Computed values

When K4SnCl6 (R-3c, #167) is calculated with r2SCAN+rVV10, the computed bandgap energy is 3.94 eV. When La8Sc7GaO24 (P-1) is calculated with HSE, the computed bandgap energy is 5.97 eV. When Sr3Ga2O6 (I4/mmm, #139) is calculated with r²SCAN, the computed bandgap energy is 1.78 eV. When SbSi15F64 (P-43m, #215) is calculated with HSE, the computed bandgap energy is 2.02 eV. We ran HSE on K3Al2As3 (P21/m, #11) and found that its computed bandgap energy is 2.01 eV. When AuHf8Zr7O32 (P1, #1) is calculated with PBE0, the computed bandgap energy is 2.86 eV. When Ba7BeGe8O24 (P1, #1) is calculated with HSE, the computed bandgap energy is 5.29 eV. We ran r2SCAN+rVV10 on PbSnTe2 (R-3m, #166) and found that its computed bandgap energy is 0.54 eV. We ran r2SCAN+rVV10 on CrGa15Bi8P8 (C2, #5) and found that its computed bandgap energy is 0.00 eV. When YAlO3 (P63cm) is calculated with r²SCAN, the computed bandgap energy is 4.70 eV. We ran r²SCAN on ordered Zr0.5Ti2.5N (P3m1, #156) and found that its computed bandgap energy is 0.00 eV. We ran HSE on Ba2ZnMoO6 (Fm-3m, #225) and found that its computed bandgap energy is 3.63 eV. When KSnO2 (P-1, #2) is calculated with HSE, the computed bandgap energy is 3.61 eV. We ran GW (G₀W₀@r2SCAN) on tetragonal barium tungsten oxide (start: r²SCAN) and found that its computed bandgap energy is 7.36 eV. When Cd16Zn8TeSe16S7 (Pm, #6) is calculated with HSEsol, the computed bandgap energy is 1.83 eV. When TiTaN (P3m1) is calculated with HSE, the computed bandgap energy is 0.00 eV. When Bi2ZrO5 (Pnma, #62) is calculated with HSE, the computed bandgap energy is 2.46 eV. When Li2CO3 (C2/c) is measured, the optical gap is 7.5 eV (roughly, between 7.1 and 7.6 eV by the onset's assumed shape, at 295 K, by reflection electron energy loss spectroscopy). We ran r2SCAN+rVV10 on zabuyelite (dilithium carbonate) (C2/c, #15) and found that its computed bandgap energy is 5.76 eV. We ran HSE on Mn2Te3O8 (C2/c, #15) and found that its computed bandgap energy is 3.45 eV. We ran DD-r2SCANH with spin-orbit coupling on Sr3Hf2O7 (Ccce) and found that its computed bandgap energy is 6.88 eV. Experimentally, Ce2O2Te (I4/mmm) has a band gap of 2.1 eV (powder, diffuse reflectance). We ran r²SCAN on cerium oxytelluride (I4/mmm, #139) and found that its computed bandgap energy is 0.28 eV. When GdHI2 (P63/mmc, #194) is calculated with HSE, the computed bandgap energy is 3.70 eV. We ran HSE on pyrite-type GeN2 (Pa-3, #205) and found that its computed bandgap energy is 3.86 eV. Experimentally, La2Mo3O12 (C2/c) has a band gap of 3.6 eV (crystalline La2Mo3O12 with isolated MoO4 tetrahedra, powder, diffuse reflectance). When lanthanum(III) molybdate (C2/c, #15) is calculated with HSE, the computed bandgap energy is 5.10 eV. When ordered Mg0.5Zn0.5Se (Pmn21, #31) is calculated with HSE, the computed bandgap energy is 2.98 eV. When Cs3TiTe3 (C2/m, #12) is calculated with HSE, the computed bandgap energy is 1.87 eV. When Ag3SbS4 (Pmn21, #31) is calculated with HSE, the computed bandgap energy is 1.33 eV. When ferrous tantalate (P42/mnm, #136) is calculated with HSE, the computed bandgap energy is 2.37 eV. When erbium(III) selenite (P-1, #2) is calculated with HSE (remark: 4f levels left out), the computed bandgap energy is 5.50 eV. When AgTe5 (Cmcm, #63) is calculated with r2SCAN+rVV10, the computed bandgap energy is 0.00 eV. When BiIn2Te4 (I4/m, #87) is calculated with HSE, the computed bandgap energy is 0.95 eV. We ran HSE on HoTeI (Pmmn, #59) (remark: 4f levels left out) and found that its computed bandgap energy is 2.06 eV.